Formula; Symmetry; Case; Method; Remark; Result; expt.
Zr2TiN; Immm; -; r2SCAN+SOC; -; calculated band gap 0.00 eV; -
Ir2Rh; -; slab cut parallel to the (001) plane, about 11 Å thick; v2-sregTM; -; density of states within about 0.2 eV of the Fermi level 1.123 states/eV per atom; -
Hf2ZrRu3Ge2Si; Amm2; -; HSE06; -; density of states within about 0.4 eV of the Fermi level 0.313 states/eV per atom; -
Sb2AsS2; C2/m; isolated sheet, 3 layers; r2SCAN+D3(BJ)+SOC; -; calculated band gap 0.74 eV; -
Ge13C; I-4m2; antimony dopant on a germanium site (site 4 of 7), 1 in 26; r2SCAN; -; density of states within about 0.4 eV of the Fermi level 0.152 states/eV per atom; -
Tl2ZnI4; P21; neutral I vacancy (site 2 of 4), 28-atom cell; r2SCAN; -; "mean outward shift of the defect site's first shell of neighbours 1.352 Å; largest shift of a host atom 1.387 Å"; -
Ga2NP; R3m; silicon dopant on a gallium site (next to 4 N), 1 in 16; r2SCAN; -; calculated gap between filled and empty levels 0.000 eV; -
Na2Nb2Se3S; P3m1; -; r2SCAN; -; hole mass (harmonic mean over directions) 0.690 m_e; -
Ti3InO; Cmcm; -; PBEsol; -; volume 14.6 Å³/atom; -
SrRuRhSi2 (100) surface; I-4m2; 4.2 Å film; LDA; -; work function 3.63 eV; -
Sr2LaCoMnO7; I4mm; fluorine dopant on an oxygen site (next to 1 Co and 1 Mn), 1 in 28; PBEsol; -; substitution energy -1.41 eV; -
GaAl7As8; Amm2; neutral arsenic vacancy (site 3 of 5), 64-atom cell; r2SCAN; -; "net spin moment of the cell 1 μB; largest spin moment on one atom 0.085 μB"; -
Mg2GeO4; Pbam; -; MACE-MPA-0+D3(BJ) (machine-learned potential); without LO-TO splitting; highest zone-center phonon 688 cm-1; Mg2GeO4 (Fd-3m): highest zone-centre phonon 777 cm⁻¹ (powder, Raman)
LiPd2; Fd-3m; neutral Pd vacancy, 24-atom cell; PBEsol; -; density of states within about 0.4 eV of the Fermi level 0.622 states/eV per atom; -
In7As5Sb2; I-4m2; neutral As-on-Sb antisite, 28-atom cell; MS0; -; calculated gap between filled and empty levels 0.000 eV; -
BaSrCa2Cu; P2/m; lutetium dopant on a barium site, 1 in 6; HSEsol; -; density of states within about 0.4 eV of the Fermi level 0.848 states/eV per atom; -
Ti4MoBi (100) surface; C2/m; 14.3 Å film; PET-MAD-S 1.6 (machine-learned potential); -; surface energy 2.16 J/m2; -
LiCdPSe4 (100) surface; I-4; 15.4 Å film; PBEsol; -; ionization potential 5.75 eV; -
clinopyroxene MgGeO3; C2/c; Sc substituting for Mg (site 2 of 2), 1 in 8; MS-B86bl; doubtful: it includes the strain energy of another functional's geometry; substitution energy -0.41 eV; -
Pd5Sn; Cmmm; -; rev-vdW-DF2; -; density of states within about 0.4 eV of the Fermi level 0.761 states/eV per atom; -
Ti10Mn8FeRu; I4/mmm; -; PET-OMat-S (machine-learned potential); -; "transverse speed of sound in a polycrystal 3.007 km/s; elastic Debye temperature 422.5 K"; -
BaSn2O3 (100) surface; Imma; 9.2 Å film; PBEsol; -; ionization potential 4.21 eV; -
PdCuZnAl; P4mm; (110) surface, 10.7 Å film; HSE06; -; density of states within about 0.2 eV of the Fermi level 0.279 states/eV per atom; -
VHf2TaC4 (11-20) surface; R-3m; 7.9 Å film; HSE06; -; calculated band gap 0.00 eV; -